Computed values

hybrid DFT (HSE06) gives a sheet of Bi2Sb2TeSe5 a calculated band gap of 1.11 eV.
MACE-MPA-0 (machine-learned potential) predicts that hexagonal dirubidium carbonate (Rb2CO3) [P6_3/mcm, No. 193] has a volume of 17.9 Å³/atom. In the lab, Rb2CO3 (P21/c) shows a volume of 17.97 Å³/atom (diffraction).
DFT (PBE) gives a neutral arsenic vacancy defect (Vac_As) (site 6 of 7) in monoclinic GaAl6As7 [Cm, No. 8] (42 atoms per supercell, pure elements as reference) a defect formation energy of 3.98 eV.
PW91 predicts that beta-tin-type indium(III) antimonide(100) surface [I-4m2, No. 119] (14.5-Å-thick slab) has a surface energy of 0.33 J/m2.
r2SCAN+rVV10 predicts that an ultrathin sheet of monoclinic zinc tungsten oxide (ZnWO4) [C2/c, No. 15] (layer count 2) has a calculated band gap of 3.70 eV.
DFT (PBEsol) gives trigonal InGaSb2(11-20) surface [P3m1, No. 156] (6.7-Å-thick slab) an electron affinity of 4.45 eV.
DFT (PBEsol) predicts that beta-tin(IV) nitride(0001) surface [P6_3/m, No. 176] (5.2-Å-thick slab) has an electron affinity of 5.63 eV.
r2SCAN+D3(BJ) predicts that AlN [F-43m] (remark: doubtful: it includes the strain energy of another functional's geometry) has an energy of formation of -1.71 eV/atom. Experiment gives AlN (P63mc) a formation enthalpy of -318 kJ/mol, or -1.65 eV/atom (298 K, Kubaschewski thermochemical tables).
DFT (PBEsol) gives monoclinic In2GaAl2P5(010) surface [Cm, No. 8] (6.0-Å-thick slab) an ionization energy of 5.48 eV.
DFT (PBE) gives alpha-tungsten diphosphide(100) surface (7.4-Å-thick slab) (remark: doubtful: it includes the strain energy of another functional's geometry) a surface energy of 1.58 J/m2.
DFT (PBE) gives the (110) surface of BeZnO2 [I-42d] (9.1 Å film) a mean distance to the nearest neighbour of 1.700 Å, a distance between the film's outermost nuclei of 7.944 Å and a shortest distance between two atoms of 1.540 Å.
PET-OMat-S (machine-learned potential) gives orthorhombic GaAl4As5 [Imm2, No. 44] a lowest optical phonon at the zone centre (negative if imaginary) of 68.52 cm⁻¹.
DFT (PBEsol) predicts that cubic iridium monosilicide (IrSi) [P2_13, No. 198] has an energy of formation of -0.66 eV/atom. Experimentally, IrSi (Pnma) has a formation enthalpy of -127.6 kJ/mol (powder, high-temperature mixing calorimetry).
SCAN predicts that an ultrathin sheet of AlGa3Te4 (remark: doubtful: it includes the strain energy of another functional's geometry) has an energy of mixing from AlTe and GaTe as such sheets of -9.126 meV/atom.
hybrid DFT (HSE06) gives the (001) face of magnesia (MgO) (8.5-Å-thick slab) a calculated band gap of 4.89 eV. When bulk MgO (NaCl type, Fm-3m) is measured, the band gap is 8.0 eV.
LAK gives orthorhombic Ti2TaNbO8 [Immm, No. 71] a net moment of 0.17 μB/atom.
DFT (PBE) predicts that tetragonal ScCu2 [I4/mmm, No. 139] has a lattice constant a of 3.309 Å and a lattice constant c of 8.394 Å.
DFT (PBE) predicts that a neutral oxygen vacancy defect (Vac_O) (site 6 of 6) in monoclinic InGa3O6 [Cm, No. 8] (30 atoms per supercell, pure elements as reference) (remark: doubtful: it includes the strain energy of another functional's geometry) has a defect formation energy of 3.87 eV.
DFT (r2SCAN) gives monoclinic In3GaP4 [Pm, No. 6] a volume of 24.3 Å³/atom.
MACE-MPA-0 (machine-learned potential) predicts that Si substituting for Al in TaAlB4 [Pmmm] (1 in 4) has a substitution energy of 2.18 eV.
DFT (PBE) predicts that the (100) surface of YSc4N5 [C2/m] (18.6 Å film) has an electron affinity of 3.25 eV.
DFT (PBE) gives the (10-10) surface of wurtzite CdSe [P63mc] (11.2 Å film) an ionization energy of 5.63 eV. As measured, CdSe (wurtzite, P63mc) has an ionisation energy of 6.5 eV.
DFT (PBEsol) predicts that orthorhombic Hf2NbCN2 [Pmm2, No. 25] has an energy of formation of -1.49 eV/atom.
DFT (PBEsol) gives rhombohedral Ca3SiGe5 [R3, No. 146] (remark: doubtful: it includes the strain energy of another functional's geometry) an energy of mixing from CaGe2 and CaSi2 in the P-3m1 structure of 5.329 meV/atom.